Calculated properties

Q: What does DFT (PBEsol) give for Pt2Ge3Se5 [R-3m]?
A: The average volume per atom is 19 Å³ per atom.

Q: What does DFT (PBEsol) give for Pt7Ni [Fm-3m] (-2% uniaxial deformation along [111])?
A: The average volume per atom is 14 Å³ per atom.

Q: What does r2SCAN meta-GGA give for TiAg5 [Cmmm]?
A: The average volume per atom is 17 Å³ per atom.

Q: What does DFT (PBEsol) give for Tl2VI5Br [I4mm]?
A: The average volume per atom is 34 Å³ per atom.

Q: What does DFT (PBEsol) give for Pb2Cr3As2O2 [I-4m2] (-1% (001) biaxial strain)?
A: The average volume per atom is 16 Å³ per atom.

Q: What does HSE06 hybrid DFT give for MgCd2HgTe4 [P3m1] (P3m1 order with 10% unlike pairs)?
A: The average volume per atom is 35 Å³ per atom.

Task: estimate the r2SCAN meta-GGA result for SrEuAg2Cu2Ge4 [C222].
Answer: average volume per atom 20 Å³ per atom

Q: What does SCAN+rVV10 give for In3GaN3Sb [P3m1]?
A: The average volume per atom is 18 Å³ per atom.

Task: estimate the revTPSS result for CdCN2 [R-3m].
Answer: average volume per atom 13 Å³ per atom
Experiment gives it a volume of 13.10 Å³/atom (diffraction).

Task: estimate the r2SCAN meta-GGA result for Ti2Ag3 [I4/mmm].
Answer: average volume per atom 17 Å³ per atom

Task: estimate the SCAN result for B2 VRu [Pm-3m].
Answer: average volume per atom 13 Å³ per atom
As measured, VRu (Pm-3m) has a volume of 13.50 Å³/atom (diffraction).

Task: estimate the PET-MAD-S 1.6+D3(BJ) (machine-learned potential) result for C4H10N2O4 [Pccn] (-1% biaxial strain in the (010) plane).
Answer: average volume per atom 8 Å³ per atom
Experiment gives unstrained C4H10N2O4 (Pccn) a volume of 8.60 Å³/atom (293 K, diffraction).

Q: What does SOGGA give for HgCdSeTe [Fmm2]?
A: The average volume per atom is 31 Å³ per atom.

Task: estimate the HSE06+D3 result for Sr2SnI6 [R-3m] (pressurized to 3 GPa).
Answer: average volume per atom 38 Å³ per atom

Q: What does PET-MAD-S 1.6 (machine-learned potential) give for Al5N2PAs2 [R3m]?
A: The average volume per atom is 17 Å³ per atom.

Task: estimate the DFT (PBEsol) result for Co2Ag3Al3 [P4/mmm] (pressurized to 10 GPa).
Answer: average volume per atom 13 Å³ per atom

Task: estimate the DFT (PBEsol) result for Ag2TiGaO4 [C2/m].
Answer: average volume per atom 12 Å³ per atom

Q: What does rev-vdW-DF2 give for Sb8Se9 [R-3m]?
A: The average volume per atom is 28 Å³ per atom.

Q: What does DFT (PBEsol) give for Y3AsS [P2_1/m]?
A: The average volume per atom is 24 Å³ per atom.

Task: estimate the SG4 result for WAl2 [P6_422] (pressurized to 6 GPa).
Answer: average volume per atom 15 Å³ per atom

Task: estimate the HSE06+D3(BJ) result for C6H8N2S2 [P2_1/c] (pressurized to 4.5 GPa).
Answer: average volume per atom 9 Å³ per atom

Q: What does r2SCAN meta-GGA give for Sr3ZrFeRuO9 [P3m1] (remark: doubtful)?
A: The average volume per atom is 12 Å³ per atom.

Q: What does AM05 give for SrPbO3 [R-3c]?
A: The average volume per atom is 15 Å³ per atom.
Experiment gives SrPbO3 (Pnma) a volume of 14.54 Å³/atom (diffraction).

Q: What does PET-OMat-S (machine-learned potential) give for RhCu5 [P4/mmm]?
A: The average volume per atom is 12 Å³ per atom.

Q: What does PET-OMAD-S (machine-learned potential) give for Sn3Si6C [Imm2]?
A: The average volume per atom is 21 Å³ per atom.

Task: estimate the PET-OMAD-S+D3(BJ) (machine-learned potential) result for indium(I) bromide [Cmcm].
Answer: average volume per atom 29 Å³ per atom
When InBr (Cmcm) is measured, the volume is 32.67 Å³/atom (diffraction).

Q: What does PET-OMat-S (machine-learned potential) give for GdY2Ag3In3 [Amm2]?
A: The average volume per atom is 24 Å³ per atom.

Task: estimate the DFT (PBEsol) result for tetragonal palladium(II) fluoride (remark: doubtful: a missing or small moment may come from starting with too little spin, or none).
Answer: average volume per atom 14 Å³ per atom
When it is measured, the volume is 13.87 Å³/atom (diffraction).

Q: What does PET-MAD-S 1.6+D3(BJ) (machine-learned potential) give for potassium peroxide [Cmce] (-1.5% uniaxial deformation along [100])?
A: The average volume per atom is 18 Å³ per atom.
Experimentally, unstrained KO (Cmce) has a volume of 19.10 Å³/atom (diffraction).

Q: What does PET-OMat-S (machine-learned potential) give for MgCdS2 [P3m1]?
A: The average volume per atom is 25 Å³ per atom.

Task: estimate the r2SCAN meta-GGA result for wurtzite beryllium oxide.
Answer: average volume per atom 7 Å³ per atom
Measurements on it find a volume of 6.90 Å³/atom (diffraction).

Task: estimate the MACE-MPA-0+D3(BJ) (machine-learned potential) result for C6NH6Br3 [P2_1/m].
Answer: average volume per atom 15 Å³ per atom
As measured, it has a volume of 14.00 Å³/atom (133 K, diffraction).